* InNbF6 (P42/mcm, No. 132): r²SCAN+rVV10 ρ 3.85 g/cm3, ΔE vs. competing phases 17 meV/atom, cohesive energy of the solid 4.86 eV/atom
* zinc-blende ZnSe (F-43m, No. 216): r²SCAN+rVV10 ρ 5.33 g/cm3, ΔE vs. competing phases -494 meV/atom, cohesive energy of the solid 3.01 eV/atom [expt.: density 5.266 g/cm³ (cubic, 300 K), cohesive energy 2.58 eV per atom (bulk 3D crystal)]
* irarsite (IrAsS) (P213, No. 198): Slack's formula on r²SCAN's elastic constants phonon thermal conductivity at T = 300 K (Slack model) 24.9 W/m·K
* BaMgHg (P4/nmm, No. 129): r²SCAN volume 32.6 A^3/atom
* K2PdH2 (I4/mmm): r²SCAN E_form -0.31 eV/atom
* Li3TlF6 (P-3c1, No. 165): r²SCAN E_form -2.70 eV/atom
* AgCu3Ga6O9 (P21/m), wavelength: 633, thickness: 10: r²SCAN minimum plasma energy over polarizations 0.22 eV, ratio of the second-largest to the largest principal plasma energy 0.94, width of the transparency window above the lowest plasmon 0.00 eV, power reflection coefficient at 633 nm 39 %, LSPR quality factor −ε′/ε″ (λ = 633 nm) 0.66, color coordinate L* 51
* ScSI (Pmmn, No. 59): r²SCAN+rVV10 volume 29.5 A^3/atom
* epsilon-GaSe: HSE theoretical minimum direct energy gap 2.22 eV, ρ 4.50 g/cm3, ΔE vs. competing phases -113 meV/atom [expt.: smallest direct gap 2.13 eV (10 K, quoted from Cingolani 1988); GaSe (hexagonal, layered): density 5.03 g/cm³]
* Zn2AlSbSe2 (P3m1): HSE theoretical energy band gap 0.91 eV
* RbNaGa2As2 (P-6m2, No. 187): r²SCAN E_form -0.47 eV/atom
* KFe2AsSe (Amm2, No. 38): r²SCAN, averaged at 300 K ⟨mh*⟩ 10.22 m_0
* NaAuS2 (C2/m, No. 12): r²SCAN εs 9.9
* montroydite (HgO) (Pnma, No. 62): r²SCAN magnetic moment 0.00 μB per atom
* CaZnPF (P4/nmm, No. 129), temperature: 300: self-consistent phonons (a learned potential corrected by r²SCAN, on DFT's structure as the potential relaxed it when warm) static ω_min in the supercell (SCPH, r2SCAN-corrected ML potential, T = 300 K) 46 cm-1, static-limit frequency of the lowest-lying mode that doubles the unit cell, from SCPH at 300 K with a machine-learned potential corrected to the r2SCAN level 46 cm-1, static frequency of the lowest-lying zone-centre optic mode at 300 K by SCPH with an interatomic potential corrected to the r2SCAN level 77 cm-1, lowest optical phonon frequency at q = 0 in the static limit, if the mode is polar, at 300 K from SCPH with a machine-learned potential corrected to r2SCAN 77 cm-1, SCPH anharmonicity parameter σ at T = 300 K with an interatomic potential corrected to the r2SCAN level 0.27, volume at 300 K from SCPH with an r2SCAN-corrected machine-learned potential 16.63 A^3/atom
* BiOI (I4/mmm): r²SCAN, of the electrons alone optical birefringence 0.590, index of refraction 2.438